[PET-OMAD-S (machine-learned potential)] In₆WO₁₂ (space group R-3): cell volume per atom = 12.4 A^3/atom; vs measured: volume 12.19 Å³/atom (diffraction)
[SevenNet-l3i5 (machine-learned potential)] Bi6O8S (space group R-3): cell volume per atom = 18.9 A^3/atom
[PBEsol] Co₂NiAl (space group Fm-3m), uniaxial [111] strain of -0.8%: cell volume per atom = 10.8 A^3/atom
[PBEsol] SrNa₂SiTe₄ (space group I222): cell volume per atom = 33.0 A^3/atom
[EAM (force field)] WMo (space group Cmm2): cell volume per atom = 15.8 A^3/atom
[PBEsol] Ba₄O₃ (space group R-3m): cell volume per atom = 25.1 A^3/atom
[PBEsol] V₃Mn₄Ga (space group R-3m): cell volume per atom = 11.6 A^3/atom
[TM] lutetium polonide (space group R-3m): cell volume per atom = 29.5 A^3/atom; vs measured: LuPo (Fm-3m): volume 29.20 Å³/atom (diffraction)